First-principles data

r²SCAN predicts that trigonal ZnCl2 in P-3m1 has a G of 10 GPa and a modulus of elasticity of 25 GPa.
r2SCAN+rVV10 predicts that pyrochlore Re2Cd2O7 has a G of 90 GPa and a modulus of elasticity of 232 GPa.
r2SCAN+rVV10 gives the (411) surface of PtP4F12 in I-43m an E_surf of 0.1 J m⁻².
r²SCAN gives rhombohedral Rh3In2Ni3O12 in R3 an enthalpy of formation of -1.2 eV per atom.
r²SCAN gives tetragonal Mo3Sc2O12 in P-42_1m a calculated Eg of 3.6 eV.
r²SCAN predicts that cubic Zn3CuMg2(111) in P4_332 has an E_surf of 1.2 J m⁻².
r²SCAN gives orthorhombic SnLa31O32Se8S16 in Pmm2 a calculated Eg of 1.1 eV.
r²SCAN gives tetragonal Zr4ScN4 in I4/m a mass per unit volume of 6.41 g/cc, a formation energy with respect to competing phases of 44 meV atom⁻¹, an E_coh of 6.88 eV per atom and a density of states at the Fermi level of 0.37 per eV per atom.
r2SCAN+D4 gives beta-GaSe an average volume per atom of 25 Å^3/atom. Experiment gives GaSe (P63/mmc) a volume of 24.24 Å³/atom (diffraction).
r²SCAN predicts that K2Th2O5 in C2/m has an enthalpy of formation of -3.2 eV per atom.
r2SCAN+rVV10 predicts that Bi2Se2S in Pnma has a mass per unit volume of 7.47 g/cc, a formation energy with respect to competing phases of 9 meV atom⁻¹ and an E_coh of 3.15 eV per atom.
r²SCAN predicts that hexagonal InTi36MgSi16N18 in P-6m2 has a G of 122 GPa and a modulus of elasticity of 300 GPa.
r²SCAN gives rhombohedral CdTl2O2(0001) in R-3m a VBM depth below vacuum of 5.0 eV.
r²SCAN gives tetragonal RuThC2 in P4_1 an average volume per atom of 15 Å^3/atom.
r²SCAN gives orthorhombic Pb3NiLa in Cmmm an average volume per atom of 27 Å^3/atom.
r2SCAN+rVV10 predicts that D022 Al3Nb has an enthalpy of formation of -0.5 eV per atom.